Computed values

Crystal & Space group & Case & Theory & Result & measured \\
\hline
WMoSi4 & P2 & - & PBE & lattice parameter a 4.612 angstrom; lattice constant b 6.628 angstrom; c-axis length 7.994 angstrom & - \\
Fe2Pt3Ni3 & P4mm & Au substituting for Ni (next to 4 Fe, 6 Ni and 2 Pt), 16.7% Au & PBEsol & lattice parameter a 3.777 angstrom; c-axis length 7.299 angstrom; mean distance between the dopant and its 12 nearest neighbours 2.648 angstrom; lattice volume change on a per-atom basis 3.542 % & - \\
TiCoPtAl & Pmmm & - & PBEsol & lattice parameter a 3.494 angstrom; lattice constant b 3.848 angstrom; c-axis length 4.015 angstrom & - \\
Au & Fm-3m & - & r2SCAN & lattice parameter a 4.124 angstrom; density 18.65 g cm⁻³; average nearest-neighbour interatomic distance 2.916 angstrom; Au–neighbour distance averaged over the 12 closest atoms 2.916 angstrom & a = 4.08 Å (fcc), density = 19.3 g/cm³ (fc cubic, 293 K) \\
InGa3As4 & Amm2 & - & r2SCAN & lattice parameter a 4.083 angstrom; lattice constant b 8.178 angstrom; c-axis length 11.58 angstrom & - \\
TaTi2C2Si & P-6m2 & - & r2SCAN & lattice parameter a 3.104 angstrom; c-axis length 17.66 angstrom & - \\
Sc3AlN4 & Pmmm & O on the N site (site 2 of 3), biaxially strained by +0.75% in the (100) plane ({110} in cubic notation), substituted fraction 1/16 & PBEsol & lattice parameter a 3.073 angstrom; lattice constant b 4.450 angstrom; c-axis length 6.210 angstrom; mean distance between the dopant and its 6 nearest neighbours 2.242 angstrom; lattice volume change on a per-atom basis -0.338 % & - \\
Au2CuIn & P4/mmm & under +1% of biaxial strain in the (001) plane & PBE & lattice parameter a 4.262 angstrom; c-axis length 3.875 angstrom & - \\
FePCl & Pmn2_1 & - & PBE & lattice parameter a 3.301 angstrom; lattice constant b 5.173 angstrom; c-axis length 5.443 angstrom; density 4.369 g cm⁻³; average nearest-neighbour interatomic distance 2.230 angstrom; minimum distance between any two atoms 2.157 angstrom & - \\
InGa3P3Sb & P1 & - & r2SCAN & lattice parameter a 4.044 angstrom; lattice constant b 7.031 angstrom; c-axis length 7.020 angstrom; density 4.750 g cm⁻³; average nearest-neighbour interatomic distance 2.410 angstrom; Sb–neighbour distance averaged over the 4 closest atoms 2.609 angstrom & - \\
Mn4Al11 & P-1 & Cr substituting for Mn (site 1 of 2), 1 in 8 & PBE & lattice parameter a 5.019 angstrom; lattice constant b 5.072 angstrom; c-axis length 8.801 angstrom; mean distance between the dopant and its 10 nearest neighbours 2.632 angstrom; lattice volume change on a per-atom basis 0.760 % & - \\
MnRu3 & P6_3/mmc & - & PBEsol & lattice parameter a 5.294 angstrom; c-axis length 4.163 angstrom & - \\
Ge5SiN8 & F-43m & C on the N site (next to 4 Ge), on 1 of 16 sublattice sites & PBEsol & lattice parameter a 8.196 angstrom; mean distance between the dopant and its 4 nearest neighbours 1.977 angstrom; lattice volume change on a per-atom basis 1.018 % & - \\
InAlN2 & P3m1 & S substituting for N (next to 4 In), 6.25% S & r2SCAN & lattice parameter a 3.340 angstrom; c-axis length 11.11 angstrom; mean distance between the dopant and its 4 nearest neighbours 2.449 angstrom; lattice volume change on a per-atom basis 3.665 % & - \\
Ni3Fe & Pmmn & - & PBEsol & lattice parameter a 3.996 angstrom; lattice constant b 4.936 angstrom; c-axis length 4.286 angstrom; density 9.111 g cm⁻³; average nearest-neighbour interatomic distance 2.450 angstrom; minimum distance between any two atoms 2.447 angstrom & - \\
MgCdZn2O4 & Cm & Fe substituting for Zn (site 2 of 2), 1 in 8 & PBE & lattice parameter a 12.30 angstrom; lattice constant b 3.376 angstrom; c-axis length 5.871 angstrom; mean distance between the dopant and its 4 nearest neighbours 1.986 angstrom; lattice volume change on a per-atom basis 0.248 % & - \\
Ga5P2Bi3 & Imm2 & Si on the Ga site (next to 4 Bi), 10% Si substitution & PBE & lattice parameter a 4.298 angstrom; lattice constant b 21.63 angstrom; c-axis length 6.012 angstrom; mean distance between the dopant and its 4 nearest neighbours 2.706 angstrom; lattice volume change on a per-atom basis 0.529 % & - \\
Ta3CN2 & P-6m2 & Sb substituting for Ta (next to 6 N), 1 in 12 & PBE & lattice parameter a 3.008 angstrom; c-axis length 8.726 angstrom; mean distance between the dopant and its 6 nearest neighbours 2.413 angstrom; lattice volume change on a per-atom basis 2.286 % & - \\
marcasite-type OsSb2 & - & Nb on the Os site, on 1 of 8 sublattice sites & r2SCAN & lattice parameter a 6.016 angstrom; lattice constant b 6.800 angstrom; c-axis length 3.243 angstrom; mean distance between the dopant and its 6 nearest neighbours 2.761 angstrom; lattice volume change on a per-atom basis 2.029 % & - \\
Sn2BiSb3Te8 & Pm & - & rev-vdW-DF2 & lattice parameter a 7.609 angstrom; lattice constant b 4.383 angstrom; c-axis length 14.10 angstrom; density 6.578 g cm⁻³; average nearest-neighbour interatomic distance 3.079 angstrom; angle between the a and c axes of the conventional cell 100.4 degrees & - \\
alpha-quartz SiO2 & P3_121 & - & PBEsol & lattice parameter a 4.958 angstrom; c-axis length 5.453 angstrom; density 2.578 g cm⁻³; average nearest-neighbour interatomic distance 1.621 angstrom; minimum distance between any two atoms 1.621 angstrom & a = 4.91, c = 5.4 Å (α-quartz), density = 2.65 g/cm³ (α-quartz (low quartz)) \\
MgCu2ZrC2 & P4/mmm & N on the C site, 25% N substitution & PBE & lattice parameter a 4.592 angstrom; c-axis length 3.784 angstrom; mean distance between the dopant and its 2 nearest neighbours 1.914 angstrom; lattice volume change on a per-atom basis -1.293 % & - \\
V2AlC MAX phase & P6_3/mmc & Zn on the Al site, 12.5% Zn substitution & r2SCAN & lattice parameter a 2.884 angstrom; c-axis length 13.13 angstrom; mean distance between the dopant and its 12 nearest neighbours 2.803 angstrom; lattice volume change on a per-atom basis -0.047 % & - \\
AlCu & P-6m2 & - & PBEsol & lattice parameter a 2.753 angstrom; c-axis length 4.039 angstrom; density 5.671 g cm⁻³; average nearest-neighbour interatomic distance 2.570 angstrom; minimum distance between any two atoms 2.570 angstrom & AlCu (body-centered orthorhombic): density = 5.13 g/cm³ \\
Sc4InN5 & C2/m & C on the N site (next to 2 In and 4 Sc), on 1 of 15 sublattice sites & PBE & lattice parameter a 10.66 angstrom; lattice constant b 3.231 angstrom; c-axis length 7.889 angstrom; mean distance between the dopant and its 6 nearest neighbours 2.285 angstrom; lattice volume change on a per-atom basis 0.830 % & - \\
GaAl5P3As3 & P3m1 & S on the As site (site 1 of 3), 8.33% S substitution & r2SCAN & lattice parameter a 3.933 angstrom; c-axis length 19.21 angstrom; mean distance between the dopant and its 4 nearest neighbours 2.443 angstrom; lattice volume change on a per-atom basis -0.811 % & - \\
SnSi2Ge3 & P3m1 & Ga on the Sn site, on 1 of 4 sublattice sites & PBEsol & lattice parameter a 4.006 angstrom; c-axis length 9.990 angstrom; mean distance between the dopant and its 4 nearest neighbours 2.434 angstrom; lattice volume change on a per-atom basis -2.167 % & - \\
BaMgMnO3 & C2 & Li on the Mg site, on 1 of 6 sublattice sites & PBE & lattice parameter a 5.548 angstrom; lattice constant b 10.82 angstrom; c-axis length 3.583 angstrom; mean distance between the dopant and its 5 nearest neighbours 2.163 angstrom; lattice volume change on a per-atom basis -1.127 % & - \\
InGaAsSb & R3m & - & PBE & lattice parameter a 4.387 angstrom; c-axis length 21.47 angstrom & - \\
HfZr2N3 & P21/m & - & PBEsol & lattice parameter a 4.534 angstrom; lattice constant b 4.535 angstrom; c-axis length 7.167 angstrom & - \\
rock-salt ThN & Fm-3m & Cl substituting for N, 1 in 16 & r2SCAN & lattice parameter a 5.199 angstrom; mean distance between the dopant and its 6 nearest neighbours 2.745 angstrom; lattice volume change on a per-atom basis 1.744 % & - \\
CdZnSeTe & Pmm2 & Bi on the Se site, 12.5% Bi substitution & PBEsol & lattice parameter a 4.270 angstrom; lattice constant b 4.321 angstrom; c-axis length 6.124 angstrom; mean distance between the dopant and its 4 nearest neighbours 2.725 angstrom; lattice volume change on a per-atom basis 1.583 % & - \\